When Al₆O₁₂W (space group No. 148) (P = 6 GPa) is calculated with r²SCAN, the lowest q = 0 optical phonon frequency ν_opt (minus sign if imaginary) is 197.9 cm⁻¹, the mean clamped-ion dielectric constant is 3.920, the directionally averaged long-wavelength refractive index is 1.980 and the optical anisotropy Δn (n_e − n_o) is -0.036.
When Ga₆In₂SSe₇ (space group No. 156) ((0001)-plane biaxial strain: +0.5%) is calculated with CAM-B3LYP, the computed E_g^dir is 3.839 eV.
When BeS₄Zn₃ (space group No. 115) is calculated with DD-RSH-CAM, the computed electronic band gap is 4.55 eV.
We ran rVV10 on CO2 (space group Pa-3) (at 6 GPa) and found that its mean atomic volume is 11.0 Å³ per atom. As measured, CO2 (Pa-3) at ambient pressure has a volume of 14.82 Å³/atom (150 K, diffraction).
When GaNaSeTe (space group No. 24) is calculated with PBEsol, the direction-averaged hole mass m_h (harmonic mean) is 0.389 mₑ, the Voigt–Reuss–Hill shear modulus is 6.31 GPa, the Young's modulus (Voigt–Reuss–Hill average) is 17.39 GPa, the ν (Hill average) is 0.379 and the polycrystalline P-wave velocity is 2.754 km/s.
We ran optB88-vdW on MoSe₃TeW (space group No. 156) (remark: doubtful: it includes the strain energy of another functional's geometry) and found that its formation energy is -0.47 eV atom⁻¹.
When Ca₃Ni₂O₅ (space group No. 71) is calculated with r²SCAN, the ρ is 4.496 g/cm^3, the mean NN distance is 2.015 Å, the cell parameter a is 3.265 Å, the lattice parameter b is 3.700 Å, the lattice parameter c is 19.42 Å and the average distance from the Ni site to its 4 nearest neighbors is 1.866 Å.
When AlF₈In₂Y (space group No. 2) is calculated with DD-RSH-CAM, the computed electronic band gap is 4.55 eV.
We ran PBEsol on GeO₂ (space group No. 61) and found that its mean atomic volume is 9.8 Å³ per atom. Experiment gives GeO2 (P42/mnm) a volume of 9.23 Å³/atom (diffraction).
We ran r²SCAN on O₇Sb₄ (space group No. 2) and found that its conduction-band effective mass is 0.85 mₑ.
We ran PBEsol on Au₂CoCuSn₂ (space group No. 71) (+1.5% axial strain in the [100] direction) (remark: not the ground state) and found that its DOS within ~0.2 eV of E_F is 0.656 states/eV per atom, its degree of spin polarisation around E_F is -35.43 %, its maximum atom-resolved spin moment is 0.938 μB, its total energy per atom referenced to zero strain is 1.093 meV atom⁻¹ and its σ_uniaxial (tensile > 0) is 1.254 GPa.
We ran r²SCAN on Ag₃GaMg₄ (space group No. 123) and found that its ρ is 5.604 g/cm^3, its mean NN distance is 2.861 Å, its cell parameter a is 3.321 Å, its lattice parameter c is 13.18 Å and its average distance from the Ag site to its 8 nearest neighbors is 2.857 Å.
When HgO (space group No. 154) (+0.8% axial strain in the [0001] direction) is calculated with HSE06+D3, the lowest q = 0 optical phonon frequency ν_opt (minus sign if imaginary) is 34.39 cm⁻¹.
We ran r2SCAN+D3(BJ) on H₂La₂STe (space group No. 164) and found that its mean clamped-ion dielectric constant is 7.695, its directionally averaged long-wavelength refractive index is 2.774 and its optical anisotropy Δn (n_e − n_o) is -0.023.
When AgCuZn₂ (space group No. 59) (at the lattice parameters of PdCuZn₂) is calculated with vdW-DF2, the DOS within ~0.4 eV of E_F is 0.302 states/eV per atom.
When Mg2AgZn2Hg (space group C2/m) (+2.25% biaxial strain in the (001) plane, other dimensions held) is calculated with r²SCAN (remark: without LO-TO splitting), the highest Γ-point phonon frequency is 228 cm⁻¹.